Calculated properties

## trigonal Cs₂PtTeO₆ in P3̄m1, no. 164
LDA results
formation energy per atom: -1.49 eV atom⁻¹

## tetragonal La₃Sc₂In₂N₇ in I4/mmm, no. 139
PBEsol results
volume: 14.8 Å3/atom

## monoclinic PdNiGe₂ in P2₁/m, no. 11, at 3 GPa
BEEF-vdW results
near-Fermi-level density of states (DOS, window half-width ≈ 0.2 eV): 0.348 states/eV per atom

## tetragonal Nb₂Ni₂In in P4/mbm, no. 127
PBEsol results
near-Fermi-level density of states (DOS, window half-width ≈ 0.2 eV): 0.867 states/eV per atom

## monoclinic V₂Au in C2/m, no. 12, +0.5% biaxial strain in the (100) plane
HSE06 results
theoretical energy band gap: 0.00 eV

## CrFe5Al2 in I4/mmm, -2.4% uniaxial strain along [001]
r²SCAN results
remark: doubtful: it relaxed to a cell whose proportions differ from the given one's by over 8%
magnetic moment per atom: 1.51 μ_B/atom

## tetragonal Ni₂B in I4/mcm, no. 140, +1% uniaxial strain along [001]
r²SCAN results
avg. transverse strain εT: -0.270 %

## cubic Zr₃AlC in Pm3̄m, no. 221, -0.5% biaxial strain in the (001) plane
N12 results
volume: 17.8 Å3/atom

## orthorhombic MnFe₁₄Co in Cmmm, no. 65, +1% uniaxial strain along [100], other dimensions held
PBEsol results
mean NN distance: 2.417 Å
minimum first-shell distance around Mn: 2.411 Å
longest Mn bond length in the first coordination shell: 2.423 Å

## rhombohedral In₃Ga₄Sb₄As₃ in R3m, no. 160, +3.6% biaxial strain in the (0001) plane
r²SCAN results
energy difference ΔE with respect to the unstrained lattice: 24.05 meV/atom
average in-plane normal stress (+ tensile, − compressive): 3.498 GPa

## tetragonal Nb₇Si in I4/mmm, no. 139
MACE-MPA-0 (machine-learned potential) results
formation energy per atom: -0.10 eV atom⁻¹

## rhombohedral CaCdPH in R3̄m, no. 166
MACE-MPA-0+D3(BJ) (machine-learned potential) results
K0: 53 GPa

## orthorhombic Mo₄Ag₃ in Fmmm, no. 69
MACE-MPA-0 (machine-learned potential) results
remark: without LO-TO splitting
ω_max(Γ): 164 cm⁻¹

## tetragonal Pt₄NiCd in P4/mmm, no. 123
MACE-MPA-0 (machine-learned potential) results
lowest optical phonon frequency at Γ (imaginary shown as negative): 53.03 cm⁻¹

## tetragonal LaRhAl₄Si₂ in P4/mmm, no. 123
r²SCAN+SOC results
volume: 18.1 Å3/atom

## ZrMoSe4 in Cm
r²SCAN+SOC results
near-Fermi-level density of states (DOS, window half-width ≈ 0.2 eV): 0.501 states/eV per atom

## monoclinic Ba₂PtCu in P2₁/m, no. 11
PET-OMAD-S (machine-learned potential) results
remark: without LO-TO splitting
ω_max(Γ): 149 cm⁻¹

## orthorhombic Ca₃SiO in Imma, no. 74, -2% uniaxial strain along [100]
evGW@r²SCAN results
theoretical energy band gap: 0.89 eV
measured: unstrained Ca3SiO (Imma): band gap = 0.87 eV (powder, diffuse reflectance)

## triclinic SnAu₂H₈ in P1̄, no. 2, -0.8% uniaxial strain along [100]
rev-vdW-DF2 results
remark: doubtful: the average over energy may be far from the value at the Fermi level itself, and can even change the other way
near-Fermi-level density of states (DOS, window half-width ≈ 0.4 eV): 0.058 states/eV per atom

## orthorhombic TiRuCu in Cmcm, no. 63
r²SCAN results
formation energy per atom: -0.39 eV atom⁻¹

## tetragonal NbRu₅Ge₄ in P4/mmm, no. 123, on the lattice of NbRu5Si4
r²SCAN results
near-Fermi-level density of states (DOS, window half-width ≈ 0.2 eV): 0.363 states/eV per atom

## Ba2In2O5 in Ima2, +2% uniaxial strain along [010]
r²SCAN results
energy difference ΔE with respect to the unstrained lattice: 1.928 meV/atom
uniaxial tensile stress (negative in compression): 1.978 GPa

## CsCl-type CoSi in Pm-3m, +1% uniaxial strain along [111]
OFR2 results
near-Fermi-level density of states (DOS, window half-width ≈ 0.2 eV): 0.783 states/eV per atom
Fermi velocity averaged over the Fermi surface: 2.321 10⁵ m/s
spin polarization near the Fermi level: -67.20 %
maximum local spin moment: 0.704 μ_B
energy difference ΔE with respect to the unstrained lattice: 0.665 meV/atom
uniaxial tensile stress (negative in compression): 2.297 GPa

## orthorhombic ScCu₃O₆ in Cmmm, no. 65, -1.5% uniaxial strain along [010], other dimensions held
SevenNet-0 (machine-learned potential) results
energy difference ΔE with respect to the unstrained lattice: 2.035 meV/atom
uniaxial tensile stress (negative in compression): -4.253 GPa

## Ti3RuCoCu in I4/mmm, +1.5% biaxial strain in the (001) plane
r²SCAN results
volume: 14.3 Å3/atom

## CrPd5Te in P4/mmm
r²SCAN results
volume: 16.9 Å3/atom

## orthorhombic CI₃F in Pnma, no. 62
r²SCAN+D3(BJ)+SOC results
formation energy per atom: -0.27 eV atom⁻¹

## rhombohedral ordered Mg₀.₈Zn₀.₂S in R3m, no. 160, -1.5% uniaxial strain along [11-20]
HSE06 results
unit-cell edge length a: 3.969 Å
c-axis length: 48.80 Å
ρ: 2.443 g/cm³
mean NN distance: 2.410 Å
minimum first-shell distance around S: 2.347 Å
longest S bond length in the first coordination shell: 2.451 Å

## orthorhombic AgCuAuSn in Pmmm, no. 47
HSE06 results
remark: doubtful: it includes the strain energy of another functional's geometry
formation energy per atom: -0.01 eV atom⁻¹

## cubic W₃Pb in Pm3̄n, no. 223, +1.5% biaxial strain in the (111) plane, other dimensions held
PET-OMat-S (machine-learned potential) results
energy difference ΔE with respect to the unstrained lattice: 11.24 meV/atom
average in-plane normal stress (+ tensile, − compressive): 6.535 GPa

## hexagonal SrTl₂P₂ in P6₃/mmc, no. 194
TM results
theoretical energy band gap: 0.00 eV

## trigonal ordered Sn₀.₅Si₀.₅O₂ in P321, no. 150
rSCAN results
remark: doubtful: it includes the strain energy of another functional's geometry
configurational energy (P63 ordering taken as zero): 4.387 meV/atom